## beta-magnesium molybdate
DFT-r2SCAN results
shear modulus G: 34 GPa
Young's modulus (Y): 92 GPa

## CaRu2As2 in I4/mmm
r2SCAN+rVV10 results
shear modulus G: 62 GPa
Young's modulus (Y): 158 GPa

## hexagonal Sr5Bi3 in #193
r2SCAN+rVV10 results
shear modulus G: 22 GPa
Young's modulus (Y): 53 GPa

## hexagonal Hf2Se (dihafnium selenide) in #194
DFT-r2SCAN results
shear modulus G: 73 GPa
Young's modulus (Y): 184 GPa

## triclinic Cs2In2(Te4O10)(TeO3)2 in #2
DFT-r2SCAN results
shear modulus G: 18 GPa
Young's modulus (Y): 47 GPa

## monoclinic BaSc2Si3O10 in #11
DFT-r2SCAN results
shear modulus G: 58 GPa
Young's modulus (Y): 150 GPa

## orthorhombic BiMnS2Cl in #62
DFT-r2SCAN results
shear modulus G: 25 GPa
Young's modulus (Y): 62 GPa

## La2Al2Ge3 in R-3m
DFT-r2SCAN results
shear modulus G: 37 GPa
Young's modulus (Y): 94 GPa

## Na6OTe2 in P-3m1
DFT-r2SCAN results
shear modulus G: 17 GPa
Young's modulus (Y): 42 GPa

## monoclinic Sr2Cu(PO4)2 in #12
r2SCAN+U results
shear modulus G: 31.1 GPa
Young's modulus (Y): 81.9 GPa

## cubic Ba3ZnO in #221
DFT-r2SCAN results
shear modulus G: 15 GPa
Young's modulus (Y): 38 GPa

## orthorhombic Mn5Co3 in #65
r2SCAN+rVV10 results
shear modulus G: 104 GPa
Young's modulus (Y): 253 GPa

## K3LiAu8 in R3m
DFT-r2SCAN results
shear modulus G: 20 GPa
Young's modulus (Y): 54 GPa

## tetragonal CrTaO4 (chromium tantalate) in #109
DFT-r2SCAN results
shear modulus G: 115 GPa
Young's modulus (Y): 297 GPa
lab value: CrTaO4 (alloy, P42/mnm): shear modulus 107 GPa, Young's modulus 268 GPa

## rhombohedral Sr3PuO6 in #148
DFT-r2SCAN results
shear modulus G: 31 GPa
Young's modulus (Y): 84 GPa

## hexagonal Hf5Sn4 in #193
r2SCAN+rVV10 results
shear modulus G: 73 GPa
Young's modulus (Y): 182 GPa

## tetragonal TaV4H4 in #87
r2SCAN+rVV10 results
shear modulus G: 67 GPa
Young's modulus (Y): 181 GPa

## orthorhombic Fe2NiB in #62
DFT-r2SCAN results
shear modulus G: 89 GPa
Young's modulus (Y): 233 GPa

## cubic Pd3CdH in #221
DFT-r2SCAN results
shear modulus G: 38 GPa
Young's modulus (Y): 107 GPa

## cubic Zr4Re2N in #227
DFT-r2SCAN results
shear modulus G: 83 GPa
Young's modulus (Y): 218 GPa

## orthorhombic CrMnB3 in #63
DFT-r2SCAN results
shear modulus G: 202 GPa
Young's modulus (Y): 470 GPa

## rhombohedral Ti8N5 in #166
DFT-r2SCAN results
shear modulus G: 99 GPa
Young's modulus (Y): 258 GPa

## CuAu-ordered In0.5Ga0.5P in #115
r2SCAN+rVV10 results
shear modulus G: 43 GPa
Young's modulus (Y): 110 GPa

## trigonal Ti3Se2S4 in #156
r2SCAN+D4 results
shear modulus G: 26 GPa
Young's modulus (Y): 62 GPa